Calculated properties

Task: estimate the DFT-PBEsol result for CaIrO3-type Fe₂O₃ ((001) plane strained biaxially by -2.4%) (remark: doubtful).
Answer: energy relative to the unstrained cell 14.44 meV/atom and mean in-plane stress, positive in tension -11.55 GPa

Task: estimate the hybrid DFT (HSE06) result for Sc₂VNiO₆ in P2₁/c.
Answer: calculated band gap 2.2 eV

Q: What does optB88-vdW give for MoWRu2Ni4Si10 in C2?
A: The density of states within about 0.4 eV of the Fermi level is 0.383 states/eV per atom.

Q: What does DFT-PBEsol give for Sn₂TiO₄ in P4₂/mbc ((001) plane strained biaxially by +1.5%)?
A: The volume is 16 Å³/atom.

Task: estimate the DFT-PBEsol result for Rb₄CdAs₂ in R3̄m.
Answer: hole mass (harmonic mean over directions) 1.820 m_e, shear modulus (Hill average) 6.67 GPa, Young's modulus (Hill average) 17.30 GPa, elastic constant C11 24.86 GPa and elastic constant C12 8.95 GPa

Task: estimate the GW (G0W0 from PBE) result for B₃P₂As in Pmm2 (at 16 GPa).
Answer: calculated band gap 1.6 eV

Task: estimate the BEEF-vdW result for MgCo₆GaC₂ in Fm3̄m (uniaxial strain ε = -1.5% along [111]).
Answer: density of states within about 0.2 eV of the Fermi level 0.645 states/eV per atom, spin polarisation near the Fermi level -41.62 % and largest spin moment on one atom 0.217 μB

Task: estimate the HSEsol result for RhCu₂Al₄ in Cmmm.
Answer: lowest optical phonon at the zone centre (negative if imaginary) 103.0 cm⁻¹

Task: estimate the MACE-MPA-0 (machine-learned potential) result for Zr₃Se in Cmcm.
Answer: bulk modulus 129 GPa

Task: estimate the TASK result for IrAsTe in Pca21 (-0.75% uniaxial strain along [010]).
Answer: electron effective mass 0.87 m_e

Task: estimate the DD-RSH-CAM result for In₂SeS in P2/m.
Answer: calculated band gap 1.1 eV

Task: estimate the DFT (r2SCAN) result for AgScSe2 in P3m1.
Answer: electron effective mass 0.89 m_e

Q: What does MS-PBEl give for AuCoO₂ in P6₃/mmc (uniaxial strain ε = -2.25% along [0001])?
A: The volume is 11 Å³/atom.

Task: estimate the DFT-PBEsol result for USn in Pm3̄m.
Answer: formation energy 0.3 eV/atom

Task: estimate the DFT (r2SCAN) result for Ir₂Pt in P3̄m1.
Answer: density of states within about 0.2 eV of the Fermi level 1.111 states/eV per atom, mean Fermi velocity 4.911 10⁵ m/s, shear modulus (Hill average) 155.8 GPa, Young's modulus (Hill average) 403.2 GPa, elastic constant C11 554.5 GPa and elastic constant C12 229.9 GPa

Q: What does DFT (LDA) give for SrCu₃Ge₄O₁₂ in Im3̄ (remark: doubtful)?
A: The hole mass (harmonic mean over directions) is 4.617 m_e.

Q: What does DFT-PBEsol give for Mg2LuSbO6 in R3 (on the lattice of Mg2ScSbO6)?
A: The elastic Debye temperature is 543.1 K.

Q: What does SCAN give for WAs₂ in C2/m?
A: The density of states within about 0.2 eV of the Fermi level is 0.316 states/eV per atom.

Q: What does DFT (r2SCAN) give for SrPbGeSe₄ in Ama2 ([100], [010] shear strain component = +3.6%)?
A: The median energy of the optical transitions is 4.620 eV, the energy relative to the unstrained cell is 1.298 meV/atom and the shear stress is 0.406 GPa.

Task: estimate the DFT-PBEsol result for CuGa₂PSe₂ in I4̄m2.
Answer: elastic constant C33 108.2 GPa, elastic constant C44 46.70 GPa, median energy of the optical transitions 3.838 eV, Poisson's ratio (Hill average) 0.294, longitudinal speed of sound in a polycrystal 4.888 km/s and transverse speed of sound in a polycrystal 2.638 km/s

Task: estimate the PBEsol+DMFT result for SrTiH₄ in R3̄m (at 4 GPa).
Answer: largest lasting moment of a d shell in the paramagnet 0.510 μB, largest instantaneous moment of a d shell 1.754 μB and mass enhancement of the quasiparticles 1.570

Q: What does DFT (r2SCAN) give for TaNb11 in Immm?
A: The lattice constant a is 4.661 Å, the lattice constant b is 9.385 Å, the lattice constant c is 9.870 Å, the density is 9.253 g/cm³ and the mean distance to the nearest neighbour is 2.848 Å.

Q: What does PET-MAD-S 1.6 (machine-learned potential) give for cubic Ti₃Sb?
A: The volume is 18 Å³/atom.
In experiments on it, the volume is 17.76 Å³/atom (diffraction).

Q: What does DFT (LDA) give for Ni₂AgSn₆ in C2/m?
A: The density of states within about 0.2 eV of the Fermi level is 0.452 states/eV per atom.

Task: estimate the DFT (r2SCAN) result for Au₈Ag₂InGa in C2/m (chemically ordered, Immm).
Answer: density of states within about 0.4 eV of the Fermi level 0.283 states/eV per atom

Task: estimate the HSE06+D3(BJ) result for C₂₂H₁₈N₂O₂S₄ in P2₁/c (at 2 GPa) (remark: doubtful: the cell isn't fully relaxed; without LO-TO splitting).
Answer: highest zone-center phonon 3240 cm-1

Task: estimate the DFT (LDA) result for Zn5Sc3 in Cmmm.
Answer: density of states within about 0.2 eV of the Fermi level 0.503 states/eV per atom

Task: estimate the hybrid DFT (HSE06) result for YFe2O6 in P-31m.
Answer: largest spin moment on one atom 2.118 μB

Q: What does hybrid DFT (HSE06) give for MoRu2Ni in P4/mmm?
A: The density of states within about 0.2 eV of the Fermi level is 0.379 states/eV per atom and the mean Fermi velocity is 7.463 10⁵ m/s.

Q: What does DD-RSH-CAM give for cubic double perovskite Ba₂ZnWO₆?
A: The calculated smallest direct gap is 5.402 eV.

Task: estimate the DFT (r2SCAN) result for GdYP₂ in R3̄m ((0001) plane strained biaxially by -1.2%).
Answer: magnetic moment 1.7 μB/atom

Q: What does SCAN give for Ta5Nb3 in P4/mmm (+1.5% biaxial strain in the (001) plane)?
A: The density of states within about 0.2 eV of the Fermi level is 1.487 states/eV per atom.